When tetragonal ordered In2As0.5P0.5Bi (I-4) is calculated with PET-MAD-S 1.6+D3(BJ) (machine-learned potential), the volume is 31.6 Å³/atom. We ran r2SCAN+D3(BJ) on rhombohedral O6 Sc2 Sn1 Zn1 (R3) and found that its formation enthalpy is -2.81 eV atom⁻¹. When Ti2WAl5 (Pmmm) is calculated with HSE12s, the electronic DOS in a window of about ±0.2 eV centered on the Fermi energy is 0.369 states/eV per atom. When tetragonal Au2 Ru1 Zr1 (P4/mmm) is calculated with PBEsol, the orientationally averaged ρλ figure of merit is 47.27 10⁻¹⁶ Ω m², the in-plane ρλ product is 47.43 10⁻¹⁶ Ω m², the ρ0 × λ (∥ c) is 46.97 10⁻¹⁶ Ω m², the polycrystalline Poisson's ratio ν (Hill average) is 0.322, the polycrystalline longitudinal sound velocity is 4.603 km/s and the polycrystalline transverse sound velocity is 2.357 km/s. We ran MACE-MPA-0 (machine-learned potential) on Cs2K3ClI4 (Immm) and found that its ΘD (elastic) is 114.2 K. When Zr3VO (Pm-3m) is calculated with PBEsol+U, the electronic DOS in a window of about ±0.2 eV centered on the Fermi energy is 0.906 states/eV per atom, the VRH shear modulus G is 64.28 GPa, the isotropic Young's modulus in the Voigt–Reuss–Hill (VRH) scheme is 168.8 GPa, the single-crystal elastic constant C11 is 229.7 GPa, the single-crystal elastic constant C12 is 110.8 GPa and the single-crystal elastic constant C44 is 67.70 GPa. When D022 VNi3 (+1.5% biaxial strain in the (001) plane) is calculated with r2SCAN, the electronic DOS in a window of about ±0.2 eV centered on the Fermi energy is 0.609 states/eV per atom, the Fermi velocity averaged over the Fermi surface is 2.881 10⁵ m/s, the strain energy per atom is 4.805 meV per atom and the average of the two in-plane principal stresses (tension taken as positive) is 4.628 GPa. When stannite Cu2ZnGeSe4 is calculated with CAM-B3LYP, the computed min. direct gap is 3.381 eV. Measurements on Cu2ZnGeSe4 (I-4) find a band gap of 1.38 eV (powder, diffuse reflectance). When Hf2InGa (Amm2) is calculated with HSE06 (remark: doubtful: it includes the strain energy of another functional's geometry), the formation enthalpy is -0.32 eV atom⁻¹. We ran HSE06 on triclinic Cl2 F4 Fr1 Ru1 (P-1) (remark: not the ground state; doubtful: the cell and its end members may not have kept one structure) and found that its E_mix (ref. FrRuF6 and FrRuCl6, both R-3) is 9.575 meV per atom. We ran PET-OMat-S (machine-learned potential) on trigonal Mo1 Nb1 Si2 (P3m1) and found that its volume is 15.6 Å³/atom. When trigonal Cd1 O6 Te1 Ti1 (P312) is calculated with MACE-MPA-0 (machine-learned potential), the formation enthalpy is -1.90 eV atom⁻¹. When orthorhombic Hf1 O1 Sc2 (Cmmm) is calculated with SevenNet-0 (machine-learned potential), the formation enthalpy is -1.50 eV atom⁻¹. We ran r2SCAN on RbInBr3 (Imm2) and found that its crystallographic density Dx is 3.524 g/cm³, its avg. NN distance rNN is 2.765 Å, its lattice parameter a is 9.084 Å, its b-axis lattice constant is 14.23 Å, its length of lattice vector c is 6.417 Å and its average bond length from Rb to its 8 closest atoms is 3.644 Å. We ran HSE06 on AlGaN2 (R3m) and found that its computed band gap is 3.91 eV. When trigonal ordered Mg0.5Zn0.5S0.75Se0.25 (P3m1) is calculated with LDA, the computed band gap is 1.90 eV.